{"compound": "anatase HfO2", "space_group": "I41/amd", "measured": "HfO2 (monoclinic, P21/c): smallest direct gap = 5.61 eV (powder, 300 K, diffuse reflectance)", "method": "PBEsol", "calculated E_g (direct) [eV]": 4.718}
{"compound": "AlB₇P₈", "space_group": "Imm2, #44", "method": "LDA", "calculated E_g (direct) [eV]": 0.697}
{"compound": "ZnCl₂", "space_group": "R3̄m, #166", "method": "HSE06@PBE", "calculated E_g (direct) [eV]": 5.789}
{"compound": "ordered Cd₀.₅Zn₀.₅Te", "space_group": "P4̄m2, #115", "method": "PBE", "calculated E_g (direct) [eV]": 0.716}
{"compound": "ScPb₂TaO₆", "space_group": "Pmm2, #25", "method": "LAK", "calculated E_g (direct) [eV]": 3.399}
{"compound": "SnSiO4", "space_group": "P2", "system": "at 1.5 GPa", "method": "PBEsol", "calculated E_g (direct) [eV]": 2.222}
{"compound": "Na₃CuCl₄", "space_group": "P4̄3m, #215", "system": "constrained to the Na₃CuBr₄ lattice", "method": "PBEsol", "calculated E_g (direct) [eV]": 1.422}
{"compound": "GeC₃O₈", "space_group": "C2, #5", "method": "HSE06", "calculated E_g (direct) [eV]": 6.362}
{"compound": "MgSiO3", "space_group": "Cm", "system": "+1.5% biaxial strain in the (100) plane", "measured": "unstrained MgSiO3 (enstatite, Pbca): band gap = 8.8 eV (300 K, normal-incidence specular reflectance)", "method": "LAK", "calculated E_g (direct) [eV]": 2.636}
{"compound": "PbAl₂TiO₆", "space_group": "Imm2, #44", "method": "PBE", "calculated E_g (direct) [eV]": 1.703}
{"compound": "ordered Sn₁.₅Ge₁.₅N₄", "space_group": "R3, #146", "method": "HSE06@PBE", "calculated E_g (direct) [eV]": 1.451}
{"compound": "Cu₂O", "space_group": "Pn3̄m, #224", "system": "biaxially strained by +2.4% in the (111) plane", "measured": "unstrained Cu2O (Pn-3m): band gap = 2.1 eV (direct)", "method": "GW (G0W0 from LDA)", "calculated E_g (direct) [eV]": 1.294}
{"compound": "Pb2TiSnO6", "space_group": "Fm-3m", "system": "on the lattice of Ba2TiSnO6", "method": "LAK", "calculated E_g (direct) [eV]": 3.119}
{"compound": "ordered Ga₀.₅Al₀.₅Sb", "space_group": "P4̄m2, #115", "method": "HSE06@PBE", "calculated E_g (direct) [eV]": 1.233}
{"compound": "Al2S3", "space_group": "Cc", "measured": "Al2S3 (α, P61): band gap = 4.1 eV (300 K)", "method": "revTPSS", "calculated E_g (direct) [eV]": 3.203}
{"compound": "marcasite FeS₂", "method": "PBE", "calculated E_g (direct) [eV]": 1.165}